Simulation summary

Calculations on tetragonal RuRh2CoAl4 (No. 99) with PBEsol yield a lowest optical phonon at the zone centre (negative if imaginary) of 100.7 cm⁻¹.
Calculations on monoclinic MnFe6 (No. 12) with SevenNet-l3i5 (machine-learned potential) yield a bulk modulus of 303 GPa.
With PBE, we obtain for orthorhombic MnFe2 (001) (No. 69) (6.0 Å film) a mean distance to the nearest neighbour of 2.407 Å, a distance between the film's outermost nuclei of 3.920 Å and a shortest distance between two atoms of 2.407 Å.
With PBEsol+D3(BJ), we obtain for a Cd_In center in rhombohedral InAlO3 (No. 161) (1 in 8) (remark: doubtful: the moment doesn't fit the electron count, so bands are partly filled on this k-mesh) a net spin moment of the cell of 0.795 μB and a largest spin moment on one atom of 0.064 μB.
With PBEsol, we obtain for monoclinic Cs6KRbBr4I4 (No. 12) a hole mass (harmonic mean over directions) of 1.879 m_e and an energy of mixing from Cs3RbBr2I2 and Cs3KBr2I2 in the R-3m structure of 0.346 meV/atom.
With PBE, we obtain for a Pb_Al center in tetragonal AlP (aluminum monophosphide) (No. 119) (under -0.8% of biaxial strain in the (001) plane, 25% Pb) a computed gap between filled and empty levels of 0.000 eV.
With r2SCAN, we obtain for a P_Si center (site 4 of 5) in rhombohedral Si5GeSn4 (No. 160) (20% P) (remark: doubtful) a density of states within about 0.4 eV of the Fermi level of 0.184 states/eV per atom.
With PBE, we obtain for a thin film exposing the (110) face of In (indium metal) (about 13 Å thick, with W for the outermost In) a computed band gap of 0.00 eV.
In the lab, ZnTe (P63mc) shows an optical gap of 3.13 eV (nanostructure, 1.5 nm, (11-20) face, UV-Vis absorption). Calculations on wurtzite zinc telluride (11-20) (8.7 Å film) with PBE yield a computed smallest direct gap of 2.018 eV.
Calculations on tetragonal TaNbSe8 (No. 89) with r2SCAN+D3(BJ)-ATM yield a density of states at the Fermi level of 0.241 states/eV per atom.
Calculations on Cd substituting for Mg (site 2 of 3) in Mg3Zn5O8 (Imm2) (1 in 6) with PBE yield a substitution energy of 3.55 eV.
With PBEsol, we obtain for orthorhombic PdAuSn8 (010) (No. 21) (5.8 Å film) a mean distance to the nearest neighbour of 2.757 Å, a distance between the film's outermost nuclei of 2.742 Å and a shortest distance between two atoms of 2.748 Å.
With LDA, we obtain for a free-standing 2D crystal of rhombohedral Hf3S5Se (No. 146) (3 layers) an ionization energy of 6.38 eV.
Calculations on B4 zinc monoxide (11-20) (9.9 Å film) with PBE yield a surface energy of 0.90 J/m2.
Calculations on rhombohedral TaSiC2 (11-20) (No. 160) (4.8 Å film) with PBEsol yield a density of states within about 0.2 eV of the Fermi level of 0.284 states/eV per atom.
With LDA, we obtain for a neutral V_In center (next to 4 P) in orthorhombic In6P5As (No. 21) (24-atom cell, from the pure elements) (remark: doubtful: it includes the strain energy of another functional's geometry) a formation energy of 4.41 eV.
Calculations on a Pt_Ni center (16-fold site) in cubic HfNi5 (No. 216) (1 in 20) with PBEsol yield a substitution energy of -1.09 eV.
Calculations on a free-standing 2D crystal of SnCrTe3 with PBE (remark: doubtful: it includes the strain energy of another functional's geometry) yield a formation energy of -0.12 eV/atom.
With PET-OMAD-S (machine-learned potential), we obtain for monoclinic HfPt2SeS4Te (No. 8) (remark: doubtful: it includes the strain energy of another functional's geometry) a formation energy of -0.69 eV/atom.
Calculations on a neutral V_Ge center (next to 1 Ge and 3 Si) in monoclinic Ge3Si5 (No. 8) (32-atom cell) with LDA yield a mean outward shift of the defect site's first shell of neighbours of -0.270 Å and a largest shift of a host atom of 0.630 Å.
Calculations on antifluorite dimagnesium plumbide (110) (14.7 Å film) with r2SCAN (remark: doubtful: it includes the strain energy of another functional's geometry) yield a surface energy of 0.60 J/m2.
With MACE-MPA-0 (machine-learned potential), we obtain for W3Ti2SiC6 (P-62m) a bulk modulus of 216 GPa.
With PBE, we obtain for a sheet of Pb2Sn2I3Br5 (remark: doubtful: the cells may differ in a second way, such as a distortion that only some of them made, so their differences needn't come from the stated change) a mean distance to the nearest neighbour of 3.004 Å, a lattice constant a of 9.135 Å, a lattice constant b of 15.55 Å, a mean distance from Br to its 3 nearest neighbours of 3.065 Å and a mean distance from I to its 3 nearest neighbours of 3.260 Å.
Calculations on trigonal InSc5N5Sb (No. 156) with r2SCAN+SOC (remark: doubtful) yield a density of states within about 0.4 eV of the Fermi level of 0.171 states/eV per atom.